Calculated properties

We ran r²SCAN0 on Cd₂Hg₄S₃Se₃ (P3m1) (+3.6% biaxial strain in the (0001) plane) and found that its calculated band gap is 1.2 eV.
When WTiS₂Se₂ (P-6m2) (+2.4% biaxial strain in the (0001) plane) is calculated with LDA, the volume is 19 Å³ per atom.
When Li₂TaNbO₆ (lithium tantalum niobium oxide) (R3) is calculated with RS-DDH, the calculated band gap is 5.5 eV.
We ran PBEsol on the Sc-Fe-Co compound Sc₂FeCo₃ (R-3m) (-1.6% biaxial strain in the (0001) plane) and found that its energy relative to the unstrained cell is 5.105 meV/atom and its mean in-plane stress, positive in tension is -4.204 GPa.
We ran mBEEF on Sn7S6Se (R-3) (+2.25% biaxial strain in the (11-20) plane) and found that its calculated band gap is 0.0 eV.
We ran HSE06 on ZrMo₂SnSe₈ (zirconium molybdenum tin selenide) (P2/m) (at 4 GPa) and found that its calculated band gap is 0.0 eV.
We ran MACE-MPA-0 (machine-learned potential) on the Cu-Al-Sn compound Cu₄Al₃Sn₃ (P3m1) and found that its bulk modulus is 74 GPa.
We ran LAK on the Zr-Fe-Ga-Sn compound Zr₆FeGaSn (P-6) (-3% biaxial strain in the (0001) plane, other dimensions held) and found that its density of states within about 0.2 eV of the Fermi level is 1.022 states/eV per atom.
When HfSi₃O₈ (C2/m) is calculated with r2SCAN, the formation energy is -3.0 eV per atom.
We ran HSE06+D3 on C₄S₆ (P2₁/c) and found that its volume is 21 Å³ per atom. When it is measured, the volume is 19.62 Å³/atom (293 K, diffraction).
When HfGa2-type TiAl₂ (at 15 GPa) is calculated with r2SCAN, the lattice constant a is 3.813 Å, the lattice constant c is 23.35 Å, the density is 3.985 g/cm³, the mean distance to the nearest neighbour is 2.642 Å, the shortest distance from Ti to its first shell of neighbours is 2.640 Å and the longest distance from Ti to its first shell of neighbours is 2.896 Å. When TiAl2 (HfGa2 type, I41/amd) at ambient pressure is measured, a = 3.976, c = 24.36 Å. When TiAl2 (I41/amd) at ambient pressure is measured, the density is 3.512 g/cm³ (X-ray density).
We ran LDA on VCo3 (I4/mmm) (remark: doubtful: it includes the strain energy of another functional's geometry) and found that its formation energy is -0.1 eV per atom.
When Cs2GaInI6 (P4/mmm) (on the lattice of Cs2LuInI6) is calculated with HSE06, the density of states within about 0.2 eV of the Fermi level is 0.190 states/eV per atom.
We ran r2SCAN on WRuIr₂O₈ (tungsten ruthenium iridium oxide) (Cmm2) (+2% uniaxial strain along [100]) and found that its lattice constant a is 6.584 Å, its lattice constant b is 6.589 Å, its lattice constant c is 6.118 Å, its density is 9.977 g/cm³, its mean distance to the nearest neighbour is 1.958 Å and its shortest distance from Ru to its first shell of neighbours is 1.959 Å.
We ran PET-OMAD-S (machine-learned potential) on GeSn₅N₈ (F-43m) and found that its shear modulus (Hill average) is 108.1 GPa, its Young's modulus (Hill average) is 270.4 GPa, its elastic constant C11 is 281.8 GPa, its elastic constant C12 is 129.6 GPa, its elastic constant C44 is 136.8 GPa and its Poisson's ratio (Hill average) is 0.250.
When Na2ScTiSe4 (P2/m) is calculated with PBEsol+U+SOC, the largest spin moment on one atom is 0.897 μB and the largest orbital moment on one atom, in size is 0.008 μB.
When InAlGe₂O₇ (C2/m) is calculated with MACE-MPA-0 (machine-learned potential) (remark: without LO-TO splitting), the highest zone-center phonon is 860 cm⁻¹.
When Ti2Nb7 (C2/m) (at 2 GPa) is calculated with PBEsol, the calculated band gap is 0.0 eV.
We ran SevenNet-l3i5 (machine-learned potential) on ScNi4Li (F-43m) and found that its volume is 13 Å³ per atom.
When HfVS3Te (P3m1) is calculated with PBEsol, the density of states within about 0.2 eV of the Fermi level is 0.441 states/eV per atom, the spin polarisation near the Fermi level is 69.76 % and the largest spin moment on one atom is 1.167 μB.
When Os₂PO₅ (I4₁/amd) (-3% uniaxial strain along [001], other dimensions held) is calculated with PBEsol, the density of states within about 0.4 eV of the Fermi level is 0.115 states/eV per atom and the uniaxial stress, positive in tension is -7.041 GPa.
We ran TM on Pd₂SnS₆ (palladium tin sulfide) (C2/m) and found that its onset of strong absorption (10 per μm) is 1.158 eV, its reflectance at 589 nm is 51.24 %, its refractive index at 589 nm is 4.034, its extinction coefficient at 589 nm is 2.784, its refractive index at 193 nm is 1.964 and its extinction coefficient at 193 nm is 1.552.
We ran r2SCAN on BaZrSnO₅ (barium zirconium tin oxide) (C2/c) and found that its formation energy is -2.9 eV per atom.
We ran mBJ on Na₂NiO₂ (sodium nickel oxide) (Immm) (-0.5% biaxial strain in the (100) plane) and found that its electron effective mass is 2.09 electron masses.
We ran HSE06 on CdFe₂O₄ (cadmium iron oxide) (Imma) and found that its lattice constant a is 6.064 Å, its lattice constant b is 6.156 Å, its lattice constant c is 8.733 Å, its density is 5.870 g/cm³ and its mean distance to the nearest neighbour is 1.963 Å. As measured, CdFe2O4 (cubic spinel, Fd-3m) has a density of 5.898 g/cm³ (ceramic, 298 K, X-ray density).
We ran rev-vdW-DF2 on NbPt₂Se₄Te₂ (Cm) and found that its density is 8.371 g/cm³, its mean distance to the nearest neighbour is 2.566 Å, its lattice constant a is 19.21 Å, its lattice constant b is 3.718 Å, its lattice constant c is 5.858 Å and its β of the conventional cell is 91.56 °.
We ran AM05 on SrPtBr6 (R-3) and found that its electron effective mass is 1.77 electron masses.
We ran HSE06 on the Mg-Y-Fe compound Mg₃Y₄Fe₂ (P2/m) (remark: doubtful: it relaxed to a cell whose proportions differ from the given one's by over 8%) and found that its volume is 25 Å³ per atom.
We ran PET-OMat-S (machine-learned potential) on the Ta-Mo-Co compound TaMoCo₄ (P-3m1) and found that its shear modulus (Hill average) is 104.0 GPa, its Young's modulus (Hill average) is 267.8 GPa, its elastic constant C11 is 376.9 GPa, its elastic constant C12 is 131.4 GPa, its elastic constant C13 is 132.9 GPa and its elastic constant C33 is 339.5 GPa.
We ran r2SCAN on BaLuFe2O5 (P4/mmm) and found that its calculated band gap is 0.0 eV.
We ran PBEsol on Pd2Cu3 (I4/mmm) and found that its volume is 13 Å³ per atom.
When LaCuZn₂Si (lanthanum copper zinc silicide) (Imm2) (on the lattice of LaAuZn2Si) is calculated with r2SCAN, the mean distance to the nearest neighbour is 2.664 Å and the mean distance from the Cu site to its 4 nearest neighbours is 2.543 Å.